First-principles data

## SrTeO3 (P21/m)
r2SCAN+rVV10 results
volume: 16.2 Å³/atom
lab value: SrTeO3 (C2): volume 17.89 Å³/atom (295 K, diffraction)

## rhombohedral BiSb₃Te₆ (R3̄m)
HSE06 results
calculated band gap: 0.52 eV
lab value: BiSb3Te6 (alloy, R-3m): band gap 0.17 eV (FTIR absorption edge)

## CoAl2VO6 (R3)
r2SCAN results
density: 4.70 g/cm³
energy above competing phases: 65 meV/atom
cohesive energy: 5.99 eV/atom

## rhombohedral AuRhS₂ (112̄0) (R3m)
r2SCAN+rVV10 results
ionization energy: 5.63 eV

## rhombohedral Ti₄CoBe₃ (R3̄m)
r2SCAN results
bulk modulus: 131 GPa

## triclinic Sc₂₃Ga₇Sn₂O₄₈ (P1)
HSE06 results
volume: 11.6 Å³/atom

## TaGa3 (P6/mmm), (10-12) surface
r2SCAN results
work function: 4.11 eV

## Cs2Ag2TeS (Pmma), (001) surface
HSE06, as a correction to r2SCAN+rVV10 results
ionisation energy by HSE06: 1.87 eV
electron affinity by HSE06 at the most stable face: 0.05 eV

## NaW2O4F5 (P1)
r2SCAN+rVV10 results
volume: 14.2 Å³/atom

## orthorhombic yttrium oxysulphide (Immm)
r2SCAN results
energy of formation: -3.44 eV/atom

## LaAl4C3N (C2/m)
r2SCAN results
calculated least direct gap: 1.09 eV

## orthorhombic NbW₂B (041) (Cmcm)
PBEsol results
surface energy: 3.93 J/m2

## Li3Ca2PN4 (P21/m), (100) surface
r2SCAN results
surface energy: 1.15 J/m2

## rhombohedral lithium bifluoride (R3̄m)
r2SCAN results
volume: 8.3 Å³/atom

## trigonal FeSn₂(CN)₆ (P3̄)
r2SCAN+rVV10 results
net moment: 0.00 μB/atom

## trigonal AlTi₂Nb₂₆S₄₈ (P3̄1m)
r2SCAN results
energy of formation: -1.34 eV/atom

## orthorhombic SrAl₂ThO₆ (Cmcm)
PBE0 results
net moment: 0.00 μB/atom

## orthorhombic AgMgInTe₃ (C222₁)
r2SCAN+rVV10 results
energy of formation: -0.55 eV/atom

## ZrNb2Cl6 (P-1), (110) surface
r2SCAN+rVV10 results
surface energy: 0.25 J/m2

## cubic lithium oxide (Fm3̄m), gap: HSE06, wavelength: 355, thickness: 500
r2SCAN with independent particles and HSE06's gap, at 355 nm results
refractive index at 355 nm, if that lies below the direct gap: 1.66
birefringence at 355 nm, if that lies below the direct gap: 0.000

## monoclinic Be₂InAsTe₂ (Cc)
r2SCAN+rVV10 results
bulk modulus: 59 GPa

## orthorhombic YPdGa (Pnma)
r2SCAN results
volume: 19.6 Å³/atom

## tetragonal AgMg₂GaSe₄ (I4̄2m)
HSE06 results
calculated band gap: 2.53 eV

## cubic Ag₃Al₂V₃O₁₂ (Ia3̄d)
HSE06 results
calculated band gap: 3.45 eV

## InS (P-3m1)
HSE06 results
calculated least direct gap: 1.54 eV
calculated band gap with spin-orbit coupling: 1.54 eV
lab value: InS (Pnnm): smallest direct gap 2.45 eV (single crystal, 290 K, electroreflectance), band gap 1.9 eV (single crystal, 300 K, optical measurements)

## orthorhombic Cs₂CaO₂ (Ibam)
r2SCAN+rVV10 results
volume: 24.1 Å³/atom

## hexagonal La₂CuGa₃ (P6/mmm)
r2SCAN results
volume: 23.3 Å³/atom

## TaW10Mo3As (P3m1)
r2SCAN results
elongation of the equilibrium shape: 1
flatness of the equilibrium shape: 1.54
share of the equilibrium shape on its main form of face: 41 %
mean surface energy of the equilibrium shape: 2.66 J/m²
formation energy of a 5 nm particle: 0.354 eV per atom
sphericity of the equilibrium shape: 0.88

## AgCu2TaTe2Se2 (Cmm2)
r2SCAN results
density: 6.44 g/cm³
energy above competing phases: 7 meV/atom
cohesive energy: 3.96 eV/atom

## monoclinic V₅O₆ (Cm)
HSE06 results
calculated band gap: 1.04 eV

## GdBi6Ge5SbTe14 (Cm)
r2SCAN+rVV10 results
remark: the magnetic order is undecided
largest atomic moment: 7.05 μB
magnetisation: 0.09 T
lead of parallel spins over the best other order: 0.0 meV per magnetic atom

## tetragonal CdIn₂SiP₄ (102) (I4̄2m), slab: large
the study of adsorption in HSE06+D4 (starting from r2SCAN+rVV10's structures) results
adsorption energy of H by HSE06+D4: -0.15 eV